Computed values

| compound | space group | system | observed | method | result |
|---|---|---|---|---|---|
| Cu2CaBaO4 | Amm2, orthorhombic | - | - | PBE | lattice constant a 4.021 Å; lattice constant b 3.738 Å; lattice constant c 16.28 Å; density 5.001 g/cm³; mean distance to the nearest neighbour 2.059 Å; shortest distance from Ca to its first shell of neighbours 2.461 Å |
| In4CuAg | I422, tetragonal | +2% axial strain in the [001] direction | - | r2SCAN | lattice constant a 6.782 Å; lattice constant c 5.489 Å; density 8.297 g/cm³; mean distance to the nearest neighbour 2.847 Å; shortest distance from Cu to its first shell of neighbours 2.744 Å; longest distance from Cu to its first shell of neighbours 2.898 Å |
| Li3Fe3PdO8 | R-3m | +0.8% biaxial strain in the (0001) plane | - | r2SCAN | lattice constant a 5.975 Å; lattice constant c 14.41 Å; density 4.726 g/cm³; mean distance to the nearest neighbour 2.050 Å; shortest distance from Li to its first shell of neighbours 2.160 Å; longest distance from Li to its first shell of neighbours 2.162 Å |
| PdPt3Co4 | Pmmm, orthorhombic | 8 GPa | - | PBEsol | lattice constant a 2.623 Å; lattice constant b 5.249 Å; lattice constant c 7.240 Å; density 15.45 g/cm³; mean distance to the nearest neighbour 2.590 Å; shortest distance from Co to its first shell of neighbours 2.588 Å |
| Ga5P4Sb | I-4m2, tetragonal | - | - | PBEsol | lattice constant a 3.940 Å; lattice constant c 27.86 Å; density 4.565 g/cm³; mean distance to the nearest neighbour 2.394 Å |
| SeS | P2, monoclinic | - | SeS (phase not stated): density 3.29 g/cm³ | PBE+D3(BJ) | lattice constant a 4.782 Å; density 3.891 g/cm³; mean distance to the nearest neighbour 2.203 Å; β of the conventional cell 90.16 °; longest distance from S to its first shell of neighbours 2.294 Å |
| In2Ga2SbBi3 | Pm | - | - | PBEsol | lattice constant a 4.750 Å; lattice constant b 4.784 Å; lattice constant c 9.506 Å; density 8.592 g/cm³; mean distance to the nearest neighbour 2.960 Å; β of the conventional cell 90.14 ° |
| NiRbSO4 | P21, monoclinic | - | - | PBE+U | lattice constant a 4.937 Å; lattice constant b 10.11 Å; lattice constant c 5.239 Å; β of the conventional cell 115.0 ° |
| Mn3Co6Ga2Si | I4/mmm | +1% biaxial strain in the (001) plane | - | PBEsol | lattice constant a 3.996 Å; lattice constant c 16.68 Å; density 8.552 g/cm³; mean distance to the nearest neighbour 2.419 Å; shortest distance from Ga to its first shell of neighbours 2.442 Å; longest distance from Ga to its first shell of neighbours 2.462 Å |
| GaMn3 | Pm-3n, cubic | +0.5% axial strain in the [111] direction | unstrained GaMn3 (tetragonal, I4/mmm): density 7184 kg/m³ (300 K, from X-ray cell) | PBEsol | lattice constant a 4.482 Å; density 8.654 g/cm³; mean distance to the nearest neighbour 2.307 Å; shortest distance from Ga to its first shell of neighbours 2.504 Å; longest distance from Ga to its first shell of neighbours 2.507 Å; mean transverse strain -0.178 % |
| MoCrTi4N6 | C2/m, monoclinic | +2.4% axial strain in the [100] direction | - | PBEsol | lattice constant a 5.266 Å; lattice constant b 8.850 Å; lattice constant c 5.108 Å; density 6.280 g/cm³; mean distance to the nearest neighbour 2.076 Å; shortest distance from Mo to its first shell of neighbours 2.142 Å |
| VTaS5 | I4mm, tetragonal | 1.5 GPa | - | PBEsol | lattice constant a 6.235 Å; lattice constant c 10.82 Å; density 3.095 g/cm³; mean distance to the nearest neighbour 2.191 Å; shortest distance from V to its first shell of neighbours 2.135 Å; longest distance from V to its first shell of neighbours 2.210 Å |
| A-site-ordered spinel Cr4GaCuS8 | - | -2% axial strain in the [111] direction | unstrained Cr4GaCuS8 (A-site-ordered spinel (breathing pyrochlore), F-43m): a = 9.92 Å (300 K, synchrotron powder XRD) | PBE | lattice constant a 9.944 Å; density 4.040 g/cm³; mean distance to the nearest neighbour 2.324 Å; shortest distance from Cr to its first shell of neighbours 2.365 Å; longest distance from Cr to its first shell of neighbours 2.439 Å |
| TaSbO5 | I4mm | at 5 GPa | - | PBE | lattice constant a 5.297 Å; lattice constant c 9.006 Å; density 5.030 g/cm³; mean distance to the nearest neighbour 1.885 Å; shortest distance from Ta to its first shell of neighbours 1.841 Å; longest distance from Ta to its first shell of neighbours 1.920 Å |
| HgSiN2 | P3m1, trigonal | - | - | PBE | lattice constant a 3.134 Å; lattice constant c 5.958 Å; density 8.410 g/cm³; mean distance to the nearest neighbour 1.863 Å; shortest distance from Si to its first shell of neighbours 1.639 Å; longest distance from Si to its first shell of neighbours 1.639 Å |
| AlScN2 | P4/mmm, tetragonal | - | - | PBE | lattice constant a 3.063 Å; lattice constant c 4.352 Å; density 4.066 g/cm³; mean distance to the nearest neighbour 2.166 Å; shortest distance from Sc to its first shell of neighbours 2.166 Å; longest distance from Sc to its first shell of neighbours 2.176 Å |